1. Sc2Se2Te (Immm): PBEsol (remark: without LO-TO splitting) highest optical phonon frequency at Γ 253 cm-1
2. MgLa2SnO6 (R-3), +2.4% uniaxial strain along [0001]: PBEsol (remark: without LO-TO splitting) highest optical phonon frequency at Γ 654 cm-1; vs measured: unstrained MgLa2SnO6 (P21/c): highest zone-centre phonon 668.6 cm⁻¹ (powder, Raman)
3. WSSe (C2/m): optPBE-vdW volume per atom 20.2 Å³ per atom
4. Y2Sc2CAs2 (I4/mmm): WC theoretical bandgap 0.00 eV
5. Zr2HfN (Immm), on the lattice of Zr2TiN: LAK N(E) within ~0.2 eV of E_F 0.510 states/eV per atom, average v_F 3.937 10⁵ m/s
6. TaMoNiPt intermetallic (Pmmm): r2SCAN frequency of the lowest Γ-point optical mode (negative values denote imaginary frequencies) 121.8 cm-1
7. lanthanum gold sulfide (LaAuS2) (P2_1/m), +3.6% uniaxial strain along [100], other dimensions held: HSEsol theoretical minimum direct band gap 2.284 eV
8. Ba2BiSb2 (Immm): optB88-vdW volume per atom 38.7 Å³ per atom; vs measured: volume 36.55 Å³/atom (293 K, diffraction)
9. CoAsO4 (C2/m): HSE06+D3(BJ) volume per atom 10.1 Å³ per atom
10. ScPt6In intermetallic (P4/mmm): WC (remark: doubtful: it includes the strain energy of another functional's geometry) formation enthalpy -0.74 eV atom⁻¹
11. RbNaTeCl6 (P312): PBEsol volume per atom 33.1 Å³ per atom
12. In4GaAs2P3 (R3m): PET-OMat-S (machine-learned potential) elastic modulus C44 26.58 GPa, Poisson's ratio from the Hill-averaged bulk and shear moduli 0.272, hardness (Vickers, empirical estimate) 4.484 GPa, longitudinal sound speed in the polycrystalline material 4.434 km s⁻¹, S-wave velocity of the polycrystalline material 2.481 km s⁻¹, θ_D from elastic constants 275.6 K
13. YRhSi (P4/nmm): PBEsol volume per atom 18.3 Å³ per atom
14. zinc hafnium oxide (ZnHfO3) (R-3): HSE06 volume per atom 11.5 Å³ per atom
15. potassium tantalum sulfide (K3TaS4) (I-43m): PET-OMat-S (machine-learned potential) formation enthalpy -1.25 eV atom⁻¹
16. TaV2Ru3Co3Pt3 (P-1): HSE06 formation enthalpy -0.24 eV atom⁻¹
17. Na4Mg2Zn2SbAs3 (Fmm2): HSE06 volume per atom 23.0 Å³ per atom
18. calcium rhodium nitride (CaRhN) (P4_2/mmc): LDA volume per atom 15.0 Å³ per atom
19. WMoGe2Si2 (Amm2): r2SCAN EPC constant λ 0.120, mean free path l_e of conduction electrons at 300 K 30.17 nm
20. Lu2Si2O7 (C2/m), at 12 GPa: PBE0-1/3 theoretical minimum direct band gap 8.308 eV; vs measured: Lu2Si2O7 (C2/m) at ambient pressure: optical gap 7.15 eV (10 K, exciton peak in synchrotron VUV luminescence excitation)
21. BaAgSn intermetallic (Imm2): r2SCAN formation enthalpy -0.58 eV atom⁻¹
22. Ta2Ti2GeSi (P4mm): SOGGA formation enthalpy -0.60 eV atom⁻¹
23. mercury zinc indium oxide (HgZn2In2O6) (R3m): MACE-MPA-0 (machine-learned potential) (remark: doubtful: the cell is unstable against strain in DFT) elastic modulus C44 18.55 GPa, Poisson's ratio from the Hill-averaged bulk and shear moduli 0.391, longitudinal sound speed in the polycrystalline material 4.772 km s⁻¹, S-wave velocity of the polycrystalline material 2.017 km s⁻¹, θ_D from elastic constants 280.1 K
24. GeSi2 (Imma), -2% biaxial strain in the (001) plane: PET-OMAD-S (machine-learned potential) volume per atom 20.4 Å³ per atom
25. Hf4PdGa intermetallic (I422): PET-MAD-S 1.6 (machine-learned potential) B_0 121 GPa
26. sodium indium tin fluoride (NaInSnF6) (P312): r2SCAN volume per atom 18.0 Å³ per atom
27. Mn2FeB2 (Cmmm): r2SCAN (remark: without LO-TO splitting) highest optical phonon frequency at Γ 820 cm-1
28. Ag2CuIn intermetallic (Pmmm): PBEsol frequency of the lowest Γ-point optical mode (negative values denote imaginary frequencies) 82.87 cm-1, EPC constant λ 0.366, mean free path l_e of conduction electrons at 300 K 14.62 nm
29. Pt2RhAl intermetallic (P4/mmm): HSE12 θ_D from elastic constants 392.6 K
30. K3ZnF6 (P-1), +1.5% biaxial strain in the (001) plane: HSE06 (remark: doubtful: a missing or small moment may come from starting with too little spin, or none) theoretical bandgap 0.00 eV
31. Ca2ThTe3S (Amm2): r2SCAN+D3(BJ)-ATM total (electronic + ionic) dielectric constant 11.9
32. Cs2CaH2F2 (I4/mmm), at 2 GPa: HSE06 (remark: without LO-TO splitting) highest optical phonon frequency at Γ 995 cm-1